Calculated properties

Calculations on HfTiV2O8 (P2, #3) with RPBE yield a volume of 12.3 Å³/atom.

With r²SCAN, we obtain for a sheet of Re2S2SeTe a density of states within about 0.2 eV of the Fermi level of 0.224 states/eV per atom.

Calculations on Ga4Al2P3N3 (Pm, #6) with PET-OMat-S (machine-learned potential) (remark: without LO-TO splitting) yield a top optical phonon of 660 cm-1.

With PBE, we obtain for Mn2Ag4GaPb (R-3m, #166) an energy of formation of 0.19 eV/atom.

With PBE0, we obtain for WMoSe3Te (P3m1, #156) a calculated smallest direct gap of 1.852 eV.

With r²SCAN, we obtain for Hg3ZnS3Se (Pm) a density of 6.938 g/cm³, a mean distance to the nearest neighbour of 2.466 Å, a lattice constant a of 6.785 Å, a lattice constant b of 4.141 Å, a lattice constant c of 7.175 Å and a β of the conventional cell of 90.21 °.

Calculations on ZrMoS4 (P-6m2, #187) with r2SCAN+rVV10 (remark: doubtful: it includes the strain energy of another functional's geometry) yield an energy of formation of -1.25 eV/atom.

With LDA, we obtain for HfTi3O8 (P-4m2, #115) a calculated smallest direct gap of 2.135 eV.

Calculations on SnGeS2 (P4/mmm) with LDA yield a bulk modulus of 70 GPa.

Calculations on ThOs2Si2 (I4/mmm, #139) (uniaxial strain ∥ [001]: -1.5%) with r²SCAN yield a calculated band gap of 0.00 eV.

Calculations on Lu2YSc3O9 (P3m1) (+3% biaxial strain in the (0001) plane) with MS2 yield a hole mass (harmonic mean over directions) of 1.029 m_e, an energy relative to the unstrained cell of 19.32 meV/atom and a mean in-plane stress, positive in tension of 8.109 GPa.

Calculations on Sc2AlN3 (Immm) with PBEsol yield a longest distance from Sc to its first shell of neighbours of 2.234 Å.

With rigid-ion Morse (force field), we obtain for tetragonal zirconium dioxide (+2% (001) biaxial strain, out-of-plane dimension fixed) (remark: doubtful) an energy relative to the unstrained cell of 20.53 meV/atom and a mean in-plane stress, positive in tension of 14.24 GPa.

With HSE06@PBE, we obtain for Al2PAs (R3m, #160) (+2.4% shear deformation between [0001] and [1-100]) a calculated band gap of 1.97 eV.

With rev-vdW-DF2, we obtain for AlScN2 (P4/mmm, #123) an energy of formation of -1.66 eV/atom.

Calculations on Pt9Al2Ge (P-3m1, #164) with PBEsol yield a density of 17.77 g/cm³, a mean distance to the nearest neighbour of 2.731 Å, a lattice constant a of 5.492 Å, a lattice constant c of 6.733 Å and a mean distance from the Pt site to its 12 nearest neighbours of 2.747 Å.

Calculations on a 2D form of WTaS3Se with r²SCAN (remark: doubtful) yield a work function of 5.94 eV.

With MACE-MPA-0+D3(BJ) (machine-learned potential), we obtain for NaLiTaNbO6 (R3, #146) (uniaxial strain ∥ [0001]: +1.2%) an energy relative to the unstrained cell of 0.563 meV/atom and a uniaxial stress, positive in tension of 1.216 GPa.

Calculations on strontium hafnate (R3m, #160) (constrained to the SrTiO3 lattice) with GW (G₀W₀@PBE) yield a calculated smallest direct gap of 5.766 eV. In experiments on SrHfO3 (Pnma), the band gap is 6.1 eV (film, spectroscopic ellipsometry).

With PBEsol, we obtain for a sheet of Sn3Se5Te (remark: doubtful) an electron affinity of 5.19 eV.

Calculations on lithium bismuthate (R-3c, #167) with PBE+D3 yield a volume of 12.6 Å³/atom.

With PBE, we obtain for Rb3Au3Sb2 (R-3m, #166) (ε = -2.25% along [0001], all other strain components zero) a mean distance to the nearest neighbour of 3.055 Å, a shortest distance from Sb to its first shell of neighbours of 2.677 Å and a longest distance from Sb to its first shell of neighbours of 2.677 Å.

With MACE-MPA-0+D3(BJ) (machine-learned potential), we obtain for MgTiO3 (C2/m) (+4.5% biaxial strain in the (001) plane, other dimensions held) a lowest optical phonon at the zone centre (negative if imaginary) of -96.52 cm⁻¹.

Calculations on rubidium aluminate (Fd-3m, #227) (-0.8% biaxial strain parallel to (111)) with PBEsol yield a mean electron mass of 0.38 m_e.

With PBE, we obtain for MnP-type PtGe (Pnma) (+2.25% biaxial strain in the (001) plane) a calculated band gap of 0.00 eV. Experiment gives unstrained PtGe (B31, Pnma) a band gap of 0 eV (a metal, no gap).

With SCAN, we obtain for MoTi2Al6 (C222, #21) a density of states within about 0.2 eV of the Fermi level of 0.869 states/eV per atom.

With MACE-MPA-0 (machine-learned potential), we obtain for Ba2HfRuO6 (Fm-3m, #225) a longitudinal speed of sound in a polycrystal of 6.045 km/s, a transverse speed of sound in a polycrystal of 3.329 km/s and an elastic Debye temperature of 457.3 K.

Calculations on In3GaP2As2 (Amm2, #38) (at 2 GPa) with GLLB-SC yield a calculated smallest direct gap of 0.811 eV.

With optB88-vdW, we obtain for Ba2ZrPbO6 (Fm-3m, #225) a mean electron mass of 0.35 m_e.

Calculations on NaMnBi (P4/nmm) (-1.5% biaxial strain in the (110) plane) with PBE yield a net moment of 0.00 μB/atom.

Calculations on nickel disilicide (Fm-3m, #225) (+0.75% biaxial strain parallel to (001)) with GFN1-xTB (tight binding) yield a volume of 15.0 Å³/atom. As measured, unstrained NiSi2 (Fm-3m) has a volume of 13.17 Å³/atom (diffraction).

Calculations on CoPt3Cu3 (Imm2) (+1.5% biaxial strain in the (001) plane) with PBEsol yield a volume of 13.2 Å³/atom.